DFT results

C15 Laves phase TaV2 / optB88-vdW / volume: 15 A^3/atom; vs experimental value: volume 15.29 Å³/atom (diffraction)
tetragonal MnTlAl2 (space group I4/mmm, No. 139) / PET-OMat-S (machine-learned potential) (remark: not the ground state) / volume: 17 A^3/atom